formula & symmetry & functional & average volume per atom [Å^3/atom] & measured \\
\hline
HfSnTe4 & No. 12 & r²SCAN+D3(BJ) & 32 & - \\
CdSc2SeTe3 & P1 & r²SCAN+D3(BJ)-ATM+SOC & 35 & - \\
Rh2CuAl3 & P4/mmm & DFT-HSE06 & 13 & - \\
FeAl$_2$Si & P6$_3$/mmc & SevenNet-l3i5 (machine-learned potential) & 14 & - \\
SrAu2CuGe & Imm2 & rVV10 & 22 & - \\
TiNBr & R-3m & r²SCAN+D3(BJ) & 16 & TiNBr (Pmmn): volume = 18.26 Å³/atom (diffraction) \\
CrFe$_4$Pd & F$\bar{4}$3m & DFT-HSE06 & 14 & - \\
Sr$_2$AuAs & Fm$\bar{3}$m & DFT-r2SCAN & 28 & - \\
platinum diselenide & Fd$\bar{3}$m & AM05 & 24 & PtSe2 (P-3m1): volume = 20.18 Å³/atom (diffraction) \\
Nb$_5$Mo & Cmmm & DFT-r2SCAN & 18 & - \\
TiFePt2 & Fmmm & PET-OMat-S (machine-learned potential) & 14 & - \\
Ag$_3$Te$_2$ & P4mm & AM05 & 24 & - \\